Computed values

## B2 MgAg [Pm-3m]
PET-MAD-S 1.6 (machine-learned potential) results
V/N: 18.0 Å3/atom
measured: volume = 16.85 Å³/atom (diffraction)

## zinc-blende cadmium sulphide [No. 216], -2.25% biaxial strain in the (111) plane
GGA-PBEsol results
orientationally averaged effective hole mass (harmonic average): 0.274 mₑ
shear modulus (VRH average): 16.41 GPa
modulus of elasticity (Hill average): 45.54 GPa
total energy per atom referenced to zero strain: 7.919 meV atom⁻¹
average in-plane normal stress (+ tensile, − compressive): -2.249 GPa
measured: unstrained CdS (P63mc): hole mass = 0.8 m_e (300 K), shear modulus = 15 GPa; unstrained CdS (hexagonal, P63mc): Young's modulus = 42 GPa (293 K, polycrystal average from single-crystal data)

## fluorite-type cobalt disilicide
GGA-PBEsol results
lowest optical phonon frequency at Γ (imaginary shown as negative): 340.8 cm-1
electron-phonon coupling constant λ: 0.377
mean free path le of conduction electrons at 300 K: 10.83 nm

## LiBSiO4 [I-4], at 5 GPa
PET-OMat-S (machine-learned potential) results
V/N: 9.3 Å3/atom
measured: LiBSiO4 (I-4) at ambient pressure: volume = 9.29 Å³/atom (diffraction)

## Ru₂GeTa [No. 123]
r²SCAN results
remark: doubtful
lowest optical phonon frequency at Γ (imaginary shown as negative): 100.3 cm-1

## Pd [Fm-3m], at 20 GPa
r²SCAN results
electronic density of states near the Fermi level (within about 0.2 eV): 1.867 states/eV per atom
average Fermi velocity: 3.203 10⁵ m/s
Drude ħω_p (rms average over x, y and z): 7.962 eV
orientationally averaged ρλ figure of merit: 4.119 10⁻¹⁶ Ω m²
measured: Pd (Fm-3m) at ambient pressure: plasma energy = 6.5 eV (crystalline, Drude fit)

## WVC2 [R3m]
MACE-MPA-0 (machine-learned potential) results
lowest optical phonon frequency at Γ (imaginary shown as negative): 85.97 cm-1

## aluminum (Al), at 15 GPa
DFT-LDA results
electronic density of states near the Fermi level (within about 0.2 eV): 0.351 states/eV per atom
average Fermi velocity: 14.68 10⁵ m/s
Drude ħω_p (rms average over x, y and z): 12.46 eV
orientationally averaged ρλ figure of merit: 5.075 10⁻¹⁶ Ω m²
measured: Al (Fm-3m) at ambient pressure: plasma energy = 14.8 eV, product of resistivity and mean free path = 7.6 10⁻¹⁶ Ω m² (single crystal, by Fuchs' model, residual resistivity against thickness)